With PET-OMat-S (machine-learned potential), we obtain for SrCaSi (P42/mmc) (remark: without LO-TO splitting) a highest-frequency Γ mode without LO–TO splitting of 225 cm-1.
Calculations on KNa2O4Sb (#121) with r²SCAN+D3(BJ) yield a direction-averaged hole mass mh (harmonic mean) of 4.302 m₀.
Calculations on Ag2PbTe4Zn (#121) (under 2 GPa pressure) with DFT-PBEsol yield a near-Fermi-level density of states (DOS, window half-width ≈ 0.2 eV) of 0.322 states/eV per atom.
With HISS, we obtain for LaGa6Zn (P4/mmm) a V/N of 19.4 Å3/atom.
With DFT-PBEsol, we obtain for CuI4In (#82) a frequency of the lowest Γ-point optical mode (negative values denote imaginary frequencies) of 32.82 cm-1.
With SCAN+rVV10, we obtain for B19 PtTi a near-Fermi-level density of states (DOS, window half-width ≈ 0.2 eV) of 0.784 states/eV per atom and an average band velocity magnitude at EF of 3.826 10⁵ m/s.
With DFT-PBEsol, we obtain for Br6PbSnTl2 (#146) a second-order elastic constant C13 of 18.85 GPa, a second-order elastic constant C33 of 20.68 GPa, a second-order elastic constant C44 of 7.50 GPa, a Poisson's ratio νH in the Hill approximation of 0.405, a polycrystalline longitudinal sound velocity of 2.203 km s⁻¹ and a shear sound speed (polycrystalline) of 0.881 km s⁻¹.
Calculations on Ru (Fm-3m) with DFT-r2SCAN yield a V/N of 13.6 Å3/atom. As measured, Ru (P63/mmc) has a volume of 13.55 Å³/atom (diffraction).
With RS-DDH, we obtain for BaCa2OSb2Sr (#107) a calculated E_gap of 1.34 eV.
With r²SCAN+rVV10, we obtain for S2Te4Ti3 (#156) a near-Fermi-level density of states (DOS, window half-width ≈ 0.2 eV) of 0.401 states/eV per atom, a GH of 20.48 GPa, a Young's modulus E in the Hill approximation of 50.67 GPa, a second-order elastic constant C11 of 97.37 GPa, a second-order elastic constant C12 of 26.29 GPa and a second-order elastic constant C13 of 11.30 GPa.
Calculations on Ag4Al3 (#71) with PET-OMAD-S (machine-learned potential) yield a V/N of 16.1 Å3/atom.
Calculations on Ge2BiGaTe5 (Cm) with optB88-vdW yield a calculated E_gap of 0.44 eV.
With optB88-vdW, we obtain for Hg2S5SeZn4 (#160) (under biaxial strain of +2% in the (0001) plane, other dimensions fixed) a calculated E_gap of 0.41 eV.
Calculations on ordered Ga0.25Sc0.25In0.5N (#12) with PET-OMat-S+D3(BJ) (machine-learned potential) yield a V/N of 11.6 Å3/atom.
With DFT-r2SCAN, we obtain for ordered AgIn0.5Al0.5Se0.5S1.5 (#1) a V/N of 23.7 Å3/atom.
With DFT-HSE06, we obtain for CGaNbZr (#164) a V/N of 15.6 Å3/atom.